As measured, bulk ZnTe (zinc blende, F-43m) has a band gap of 2.25 eV. Calculations on the (1 1 0) face of zinc telluride (space group F-43m) (slab thickness = 6.4 Å) with HSE06@PBE yield a calculated VBM–CBM gap of 2.21 eV. With DFT (PBE), we obtain for the (11-20) face of sodium lutetium sulfide (space group R-3m) (slab thickness = 5.8 Å) an ionization potential of 4.27 eV. With DFT (PBEsol), we obtain for HgZnO2 (mercury zinc oxide) (space group C2) a calculated VBM–CBM gap of 0.00 eV. As measured, MoTe2 (1T' (monoclinic), P21/m) has a work function of 4.5 eV (film, UPS). Calculations on an ultrathin sheet of molybdenum ditelluride (space group P21/m) (1 monolayer) with rev-vdW-DF2 yield a workfunction of 4.48 eV. Calculations on the (0 0 1) face of MnP-type molybdenum monoarsenide (slab thickness = 6.4 Å) with PW91 yield a workfunction of 4.64 eV. In the lab, CuInSe2 (I-42d) shows an ionisation energy of 5.65 eV (single crystal, (011) face, photoelectron spectroscopy). Calculations on the (1 1 0) face of chalcopyrite copper indium diselenide (space group I-42d) (slab thickness = 4.2 Å) with AM05 yield an ionization potential of 5.21 eV. With revPBE+D3, we obtain for a (0001)-oriented film of magnesium metastannate (approximately 10 Å thick, with Zn on the outermost Mg sites) an electron affinity of 4.17 eV. With MACE-MPA-0+D3(BJ) (machine-learned potential), we obtain for the (11-20) face of Al2CS (space group P3m1) (slab thickness = 5.2 Å) a γ_surf of 1.47 J/m2. With DFT (PBE), we obtain for TaNb2N3 (tantalum niobium nitride) (space group P21/m) an electronic DOS in a window of about ±0.4 eV centered on the Fermi energy of 0.406 states/eV per atom. Calculations on the (0 1 0) face of Mg3Zn2O5 (magnesium zinc oxide) (space group Immm) (slab thickness = 6.4 Å) with DFT (PBE) yield a γ_surf of 0.76 J/m2. With DFT (PBEsol), we obtain for a neutral V_Tl center in antiperovskite TlTi3C (pure-element reservoirs, 35-atom supercell) a ΔEf of 3.56 eV. Calculations on an ultrathin sheet of aluminum tribromide (space group C2/m) (1 monolayer) with PBE+D3(BJ) yield an energy of cleavage of 0.20 J/m2. Experimentally, ZnO (P63mc) has a volume of 11.90 Å³/atom (293 K, diffraction). Calculations on zinc(II) oxide (space group P42/mnm) with PET-MAD-S 1.6 (machine-learned potential) yield a cell volume per atom of 12.3 Å^3/atom. Calculations on Sn3SiGe4 (space group P3m1) with DFT-LDA yield an electronic DOS in a window of about ±0.4 eV centered on the Fermi energy of 0.091 states/eV per atom. With HSE06@PBE, we obtain for Si substituting for Ge in β-Ge3N4 (space group P63/m) (1 in 12) a calculated max. energy gap near EF of 3.508 eV and a calculated occupied-unoccupied gap of 3.508 eV. Calculations on the (0 0 1) face of rocksalt rubidium fluoride (slab thickness = 11.2 Å) with PBEsol+D3(BJ) yield an ionization potential of 5.40 eV. Calculations on LaCoSi (lanthanum cobalt silicide) (space group P4/nmm) with vdW-DF-C09 yield a net magnetization of 0.08 μB per atom. Calculations on the (0001) face of hexagonal tantalum disilicide (slab thickness = 11.0 Å) with DFT (PBE) yield an electronic DOS in a window of about ±0.2 eV centered on the Fermi energy of 0.736 states/eV per atom. Calculations on the (001) surface of LiCoAs (space group P4/nmm) (6.1 Å film) with DFT (PBEsol) yield an average nearest-neighbor distance of 2.437 Å, a slab thickness between the outermost nuclei of 3.886 Å and a min. internuclear distance of 2.323 Å. With DFT (PBEsol), we obtain for Cd2Zn3S4Se (space group R3m) an effective mass of electrons of 0.13 m_0. Calculations on In6PAs3Sb2 (space group Cm) with DFT (r2SCAN) yield an electronic DOS in a window of about ±0.4 eV centered on the Fermi energy of 0.345 states/eV per atom. With DFT (PBE), we obtain for the (0001) face of corundum-type rhodium sesquioxide (slab thickness = 4.7 Å) a γ_surf of 1.15 J/m2. Calculations on a neutral V_Ti center in Ti3Sb (titanium antimonide) (space group Pm-3n) (supercell size: 32 atoms) with DFT (PBEsol) yield an electronic DOS in a window of about ±0.4 eV centered on the Fermi energy of 1.402 states/eV per atom. Calculations on the (1 0 0) face of Ni2GeSi (space group P21) (slab thickness = 13.7 Å) with DFT (r2SCAN) yield a workfunction of 4.68 eV.